DFT results

crystal & space group & method & volume [Å³ per atom] & experiment \\
\hline
CaPt2Ga2 & I4/mmm & PBEsol & 18.7 & - \\
Pt4Ag & I4/m & HSE06 & 15.6 & - \\
La7Bi3N2 & Cmmm & PBEsol & 26.8 & - \\
VSn2 & P6_222 & PBEsol & 19.1 & VSn2 (Fddd): volume 20.24 Å³/atom (diffraction) \\
Sc3NiCu2 & Cmmm & MACE-MPA-0 (machine-learned potential) & 16.8 & - \\
MgLaNO & Pca2_1 & SevenNet-l3i5 (machine-learned potential) & 16.0 & - \\
C4N2H12Br & P2_1/c & MACE-MPA-0 (machine-learned potential) & 10.5 & volume 9.16 Å³/atom (100 K, diffraction) \\
Sn4Cd2Te5S & Cmmm & r²SCAN & 30.2 & - \\